Calculated properties

We ran r2SCAN+rVV10 on KHg(CN)$_2$I in No. 63 and found that its ΔH$_f$ is -0.1 eV per atom. We ran r2SCAN+rVV10 on Mg4SiTe2 in P3m1 and found that its volume is 28 Å3/atom. When Gd3AlC in Pm-3m is calculated with DFT-r2SCAN, the density is 7.02 g/cc, the decomposition energy (negative if stable) is -4 meV atom⁻¹, the cohesive energy per atom is 5.05 eV per atom and the N(E$_F$) is 0.08 per eV per atom. When LiHg$_2$Br$_5$ in No. 8 is calculated with DFT-HSE06, the theoretical E$_g$ is 3.1 eV. When NaAuF4 (I4/mcm) is measured, the volume is 13.90 Å³/atom (diffraction). When NaAuF$_4$ in No. 54 is calculated with DFT-r2SCAN, the volume is 14 Å3/atom. When PtSi$_2$As$_2$ in No. 5 is calculated with r2SCAN+rVV10, the theoretical smallest direct band-gap energy E$_g$,dir is 0.71 eV. In experiments on BaCu2SnSe4 (Ama2), the density is 5.501 g/cm³ (orthorhombic, X-ray density). We ran DFT-r2SCAN on BaCu$_2$SnSe$_4$ in No. 40 and found that its density is 5.43 g/cc, its decomposition energy (negative if stable) is -1 meV atom⁻¹ and its cohesive energy per atom is 3.78 eV per atom. When CaBeNF in No. 24 is calculated with r2SCANh, the magnetic moment is 0.0 μB/atom. We ran DFT-r2SCAN on Y$_2$TaReN$_6$ in No. 5 and found that its density is 6.79 g/cc, its decomposition energy (negative if stable) is -6 meV atom⁻¹ and its cohesive energy per atom is 6.44 eV per atom. When FeRu(PO$_4$)$_2$ in No. 12 is calculated with r2SCAN+U, the theoretical E$_g$ is 0.4 eV. As measured, Mn2Mo3O8 (P63mc) has a density of 5.85 g/cm³ (X-ray lattice constants). We ran DFT-r2SCAN on Mn2Mo3O8 in P63mc and found that its density is 5.90 g/cc, its decomposition energy (negative if stable) is -56 meV atom⁻¹ and its cohesive energy per atom is 5.65 eV per atom. When triclinic ZnK3RbO3 in P1 is calculated with DFT-HSE06, the theoretical smallest direct band-gap energy E$_g$,dir is 3.13 eV. When BaCuAs in No. 194 is calculated with DFT-r2SCAN, the volume is 25 Å3/atom. When CeMgF$_6$ in No. 225 is calculated with r2SCAN+rVV10, the magnetic moment is 0.0 μB/atom. We ran DFT-r2SCAN on BaAg$_2$ in No. 191 and found that its density is 6.55 g/cc, its cohesive energy per atom is 2.88 eV per atom and its N(E$_F$) is 0.35 per eV per atom. When ZrTi4C5 in R-3m is calculated with DFT-r2SCAN, the volume is 11 Å3/atom. When stannite-type Ag$_2$FeSnS$_4$ is calculated with DFT-PBE, the theoretical E$_g$ is 0.1 eV. When Li$_5$PO in No. 62 is calculated with DFT-HSE06, the theoretical smallest direct band-gap energy E$_g$,dir is 2.61 eV. When Sc$_2$IrPd in No. 225 is calculated with DFT-PBE, the density is 9.24 g/cc, the decomposition energy (negative if stable) is -26 meV atom⁻¹, the cohesive energy per atom is 5.81 eV per atom and the N(E$_F$) is 0.51 per eV per atom. We ran DFT-r2SCAN on cubic C$_3$N$_4$ (nonmagnetic calculation) and found that its ΔH$_f$ is 0.7 eV per atom. We ran DFT-r2SCAN on WIrPt$_2$ in No. 59 and found that its ΔH$_f$ is -0.2 eV per atom. When GaCl in No. 62 is calculated with r2SCAN+rVV10, the density is 3.68 g/cc and the cohesive energy per atom is 2.96 eV per atom. We ran DFT-r2SCAN on K$_2$AuSb in No. 63 and found that its density is 4.85 g/cc, its decomposition energy (negative if stable) is -42 meV atom⁻¹ and its cohesive energy per atom is 2.54 eV per atom. In the lab, CrSb2 (Pnnm) shows a volume of 22.59 Å³/atom (diffraction). When CuAl2-type CrSb$_2$ in No. 140 is calculated with DFT-PBE, the volume is 21 Å3/atom. When Cs$_4$VP$_2$F$_2$ in No. 139 is calculated with DFT-r2SCAN, the ΔH$_f$ is -1.6 eV per atom. In the lab, Ca2CoSi2O7 (P-421m) shows an ordered moment of 3.1 μB (melilite (averaged tetragonal structure), single crystal, for Co, 2 K, single-crystal neutron diffraction). When melilite-type Ca$_2$CoSi$_2$O$_7$ is calculated with r2SCAN+U, the site magnetic moment (max.) is 2.50 μ_B, the μ$_{0M}$ is 0.00 T and the energetic preference for ferromagnetism over the lowest-lying alternative ordering is -3 meV per magnetic atom. We ran DFT-PBE on Cs2AlF5 in P4/mmm and found that its ΔH$_f$ is -3.2 eV per atom. We ran DFT-r2SCAN on Mn2PdH2 in I4/mmm and found that its density is 7.59 g/cc, its decomposition energy (negative if stable) is 89 meV atom⁻¹, its cohesive energy per atom is 3.20 eV per atom and its N(E$_F$) is 0.21 per eV per atom. When SiBr$_2$ in No. 2 is calculated with r2SCAN+D4, the ΔH$_f$ is -0.4 eV per atom. When GdBi(PO$_4$)$_2$ in No. 119 is calculated with DFT-r2SCAN, the volume is 13 Å3/atom. When Li2CoO3 in C2/m is calculated with r2SCAN+U, the volume is 8 Å3/atom. We ran DFT-r2SCAN on GdNiIn2 in Cmcm and found that its ΔH$_f$ is -0.5 eV per atom.